Calculated properties

PBEsol+SOC gives GeSi3 (P-4m2) a calculated energy band gap of 0.22 eV.
r²SCAN predicts that AuCu5Sn2 (Amm2) has a calculated energy band gap of 0.00 eV.
HSE06 predicts that Ca$_{2}$La$_{2}$Al$_{3}$GaSi$_{4}$ (Cm) has a calculated energy band gap of 0.00 eV.
TASK gives rhombohedral tetraaluminium tricarbide (R$\bar{3}$m) (ε_[11$\bar{2}$0] = +2.4%, uniaxial) a calculated energy band gap of 1.70 eV. As measured, unstrained Al4C3 (R-3m) has a band gap of 2.3 eV (single crystal, optical absorption).
HSE06 gives BaY$_{3}$ intermetallic (P4/mmm) a calculated energy band gap of 0.00 eV.
vdW-DF predicts that the silver hafnium iodide Ag$_{2}$HfI$_{6}$ (R$\bar{3}$) (at the lattice parameters of Na$_{2}$HfI$_{6}$) has a calculated energy band gap of 1.54 eV.
r²SCAN+D3(BJ)-ATM gives the tantalum vanadium nitride Ta$_{2}$V$_{3}$N$_{5}$ (P$\bar{6}$m2) a calculated energy band gap of 0.00 eV.
PBEsol gives the calcium tungsten oxide Ca$_{2}$WO$_{5}$ (C2) a calculated energy band gap of 3.46 eV.
optB86b-vdW predicts that CdSnPAs (I2$_{1}$2$_{1}$2$_{1}$) (ε$_{biax}$ = -2% in the (100) plane) has a calculated energy band gap of 0.00 eV.
GW (G₀W₀@PBE) gives the mercury phosphide HgP$_{2}$ (Pna2$_{1}$) a calculated energy band gap of 1.66 eV.
HISS+SOC predicts that Cu3TaS2Te2 (Cmm2) (+3% uniaxial strain along [010], other dimensions held) has a calculated energy band gap of 2.05 eV.
HSE06 gives Ga2S2Te (I41md) (+3% uniaxial strain along [100], other dimensions held) a calculated energy band gap of 2.96 eV.
PBEsol+DMFT gives spinel nickel orthogermanate (ε$_{biax}$ = +1% in the (001) plane) a calculated energy band gap of 3.88 eV.
GLLB-SC predicts that chalcopyrite ZnSiSb$_{2}$ has a calculated energy band gap of 1.00 eV.
DD-r²SCANH gives B$_{3}$N$_{2}$P (I$\bar{4}$m2) (ε$_{biax}$ = -1.5% in the (110) plane) a calculated energy band gap of 2.25 eV.
DD-r²SCANH predicts that BaSr3O4 (Cmmm) has a calculated energy band gap of 5.19 eV.
AM05 gives NbVRh$_{4}$Sn$_{2}$ intermetallic (Cmmm) (remark: not the ground state) a calculated energy band gap of 0.00 eV.
LDA predicts that Al$_{4}$AsP$_{3}$ (P3m1) has a calculated energy band gap of 1.51 eV.
HSE06 predicts that D022 tantalum trialuminide (I4/mmm) has a calculated energy band gap of 0.00 eV. In experiments on it, the band gap is 0 eV (metallic, no gap).
evGW@r²SCAN predicts that Cu$_{3}$Ga$_{3}$SiSe$_{8}$ (P$\bar{4}$) has a calculated energy band gap of 1.83 eV.
r²SCAN predicts that the sodium lithium tantalum oxide Na$_{2}$LiTaO$_{4}$ (Cm) has a calculated energy band gap of 3.30 eV.
rev-vdW-DF2 gives HfZr$_{3}$Zn$_{2}$ intermetallic (P4mm) (at the lattice parameters of HfZr$_{3}$Au$_{2}$) a calculated energy band gap of 0.00 eV.
r²SCAN predicts that the lithium strontium copper oxide LiSr$_{2}$CuO$_{4}$ (P4/mmm) (at the lattice parameters of LiSr$_{2}$AgO$_{4}$) (remark: doubtful: two programs disagree under PBEsol) has a calculated energy band gap of 0.55 eV.
mBEEF predicts that GeSi$_{5}$C$_{2}$ (Pmm2) (uniaxial strain ∥ [100]: +3.6%, transverse dimensions constant) (remark: doubtful: so small a gap may close between the k-points) has a calculated energy band gap of 0.05 eV.